[rev-vdW-DF2] RuTaTi2 (P4/mmm): E_f = -0.36 eV atom⁻¹
[PET-OMat-S (machine-learned potential)] HfPbPd (F-43m): lowest q = 0 optical phonon frequency ν_opt (minus sign if imaginary) = 120.2 cm⁻¹, isotropic average of the lattice thermal conductivity tensor at 300 K = 7.933 W m⁻¹ K⁻¹, average κ_L at 300 K (isotopically pure) = 7.983 W m⁻¹ K⁻¹
[PET-OMat-S (machine-learned potential)] Sc2In2YN5 (C2/m): lowest q = 0 optical phonon frequency ν_opt (minus sign if imaginary) = 110.7 cm⁻¹, isotropic average of the lattice thermal conductivity tensor at 300 K = 6.293 W m⁻¹ K⁻¹, average κ_L at 300 K (isotopically pure) = 6.295 W m⁻¹ K⁻¹
[vdW-DF-cx] MoN2 (P-6m2), at 16 GPa: average volume per atom = 9.0 Å^3/atom
[GFN1-xTB (tight binding)] AlGa3N4 (R3m): lowest q = 0 optical phonon frequency ν_opt (minus sign if imaginary) = 74.43 cm⁻¹
[PBEsol] Nb2Ru (P-3m1), at 4 GPa (remark: without LO-TO splitting): maximum zone-center phonon frequency (no LO-TO splitting) = 256 cm⁻¹
[PBEsol] GeMg2P4Sn (I-4): Debye temperature (elastic) = 342.7 K
[r2SCAN+D3(BJ)-ATM] Br6GeRbSb (P312), +1% uniaxial strain along [0001]: mean clamped-ion dielectric constant = 3.780, static refractive index n(0) averaged over directions = 1.944, Δn (n_e − n_o) = -0.303
[LDA] SSc2Se2 (Immm): bulk modulus = 63 GPa
[PBEsol+D3] AsInTeZn (R3m): calculated bandgap energy = 0.16 eV
[HSE06] beta-Be3N2, +2.4% biaxial strain in the (0001) plane, other dimensions held: lowest q = 0 optical phonon frequency ν_opt (minus sign if imaginary) = 218.3 cm⁻¹
[AM05] NbHfTaC3 (Imm2): average DOS within approximately ±0.2 eV of the Fermi level = 0.290 states/eV per atom
[r2SCAN] CuNbRu2W2 (P4mm): average volume per atom = 14.8 Å^3/atom
[PET-MAD-S 1.6 (machine-learned potential)] AgCl2Cu (P-4m2): elastic stiffness coefficient c11 = 49.21 GPa, elastic stiffness coefficient c12 = 34.56 GPa, elastic stiffness coefficient c13 = 46.47 GPa, elastic stiffness coefficient c33 = 60.29 GPa, elastic stiffness coefficient c44 = -1.65 GPa
[OFR2] Al3BaMg (F222): average volume per atom = 24.6 Å^3/atom
[vdW-DF-cx] B4Nb3 (Immm): average DOS within approximately ±0.2 eV of the Fermi level = 0.302 states/eV per atom
[r2SCAN] Au3BCa (P-6m2): average volume per atom = 17.9 Å^3/atom
[mBEEF] Ni6Au3Zn2Cu (C2/m) (remark: doubtful: it includes the strain energy of another functional's geometry): E_f = -0.08 eV atom⁻¹
[MS2] Al6Ba2InMg (C222): average volume per atom = 24.5 Å^3/atom
[MN15-L] Ba2ZrTiN4 (P4mm): calculated bandgap energy = 1.36 eV
[r2SCAN] InLiSSe (I212121) (remark: without LO-TO splitting): maximum zone-center phonon frequency (no LO-TO splitting) = 356 cm⁻¹
[HSE06] AlAs3In3Sb (Pmm2): E_f = -0.36 eV atom⁻¹
[PBEsol] CoNiRuW (Pmmm), +3% biaxial strain in the (001) plane, other dimensions held: lowest q = 0 optical phonon frequency ν_opt (minus sign if imaginary) = 84.36 cm⁻¹
[PBEsol] Cu3S5Sc3Se (P31m): elastic stiffness coefficient c44 = -1.82 GPa
[vdW-DF3-opt2] Ga5P4Sb (I-4m2): E_f = -0.30 eV atom⁻¹
[HSE06] V3W5 (P4/mmm): calculated bandgap energy = 0.00 eV
[PBEsol] tetragonal AgGaS2 (remark: doubtful): ε_s = 10.2 [measured: static permittivity 8.41 (average over crystal directions)]
[SCAN] N2NbZr (Pmma): calculated bandgap energy = 0.00 eV
[r2SCAN] AlSiY (P-6m2) (remark: doubtful): resistivity ρ at 300 K = 28.6 μΩ·cm
[r2SCAN+D3(BJ)] BaBr4I4Sr3 (Pm): electron effective mass = 0.50 m_e
[rigid-ion Morse (force field)] rutile SnO2 (P42/mnm), +0.75% biaxial strain in the (100) plane: average volume per atom = 12.1 Å^3/atom [measured: unstrained SnO2 (P42/mnm): volume 11.92 Å³/atom (diffraction)]
[PBEsol] CsKTe (F-43m): bulk modulus = 13 GPa